Simulation summary

tetragonal BaLaMnFeO6 in P4/nmm, tetragonal by DFT (r2SCAN) → ρ_calc 6.72 g/cm³, energy above the lowest-energy combination of other phases -1 meV/atom, energy of cohesion 5.80 eV/atom
LiMnRuBr6 in P312 by r2SCAN+U+rVV10 → volume 25.1 Å3/atom
rhombohedral chromium(II) chloride in R-3, rhombohedral by r2SCAN+U → total magnetic moment per atom 0.00 μ_B/atom
tetragonal thallium bromide in P4/nmm, tetragonal by DFT (PBE) → volume 34.0 Å3/atom [experiment: TlBr (Pm-3m): volume 31.52 Å³/atom (diffraction)]
monoclinic La3FeO5 in Pm, monoclinic by r2SCAN+U → E_f -3.20 eV/atom
rhombohedral lanthanum lutetium oxide in R3c, rhombohedral by DFT (r2SCAN) → ρ_calc 8.01 g/cm³, energy above the lowest-energy combination of other phases 22 meV/atom, energy of cohesion 7.12 eV/atom
Ta5Si3B in P63/mcm by DFT (r2SCAN) → E_f -0.68 eV/atom
orthorhombic RbAlSb2 in Pna2_1, orthorhombic by r2SCAN+rVV10 → volume 36.1 Å3/atom
La9Ni2As8 in R-3m by DFT (r2SCAN) → largest site-resolved magnetic moment 0.42 μB, Js 0.01 T, absolute value of the spin polarization at EF 34 %, energy by which FM order is favored over the best competing order 0.0 meV per magnetic atom
trigonal LiGeBO3 in P-3, trigonal by hybrid DFT (HSE06) → calculated min. direct gap 4.58 eV, ρ_calc 2.97 g/cm³
orthorhombic thallium oxyfluoride in Imm2, orthorhombic by evGW0 → calculated band gap 0.60 eV
KNi3Br7 in R3 by r2SCAN+rVV10 → ρ_calc 4.72 g/cm³